Task: estimate the r2SCAN+SOC result for D03 Fe3Ga (Fm-3m).
Answer: electronic density of states near the Fermi level (within about 0.2 eV) 0.905 states/eV per atom, max. atomic spin moment m<sub>s</sub> 2.678 Bohr magnetons and maximum absolute local orbital moment 0.075 Bohr magnetons
Experiment gives it an ordered moment of 1.5 μB (for Fe, 298 K, site A).

Q: What does rVV10 give for Na<sub>2</sub>LaBiTeS<sub>3</sub> (Pm) (-0.5% uniaxial deformation along [001])?
A: The computed direct band gap is 1.945 eV.

Task: estimate the DFT-LDA result for RbTlHgS<sub>2</sub> (P2/c) (remark: doubtful: it includes the strain energy of another functional's geometry).
Answer: formation enthalpy -0.5 eV/atom

Task: estimate the PBEsol+DMFT result for FeAl (Imma) ((001) in-plane biaxial strain of +3%).
Answer: computed E<sub>gap</sub> 0.0 eV
Measurements on unstrained FeAl (Pm-3m) find a band gap of 0 eV (metallic, no gap).

Q: What does optB86b-vdW give for RbCaSbI<sub>6</sub> (P312)?
A: The computed direct band gap is 2.434 eV.

Q: What does mBEEF give for Er2AsO2 (I4/mmm) (remark: doubtful: it includes the strain energy of another functional's geometry)?
A: The formation enthalpy is -2.6 eV/atom.

Q: What does MACE-MPA-0+D3(BJ) (machine-learned potential) give for Sb2SSeTe (P21/m) (+1% biaxial strain in the (010) plane)?
A: The strain energy is 0.985 meV/atom and the average of the two in-plane principal stresses (tension taken as positive) is 0.551 GPa.

Task: estimate the HSE06 hybrid DFT result for ScTa3Zr2 (P-62m) (remark: doubtful: it includes the strain energy of another functional's geometry).
Answer: formation enthalpy 0.2 eV/atom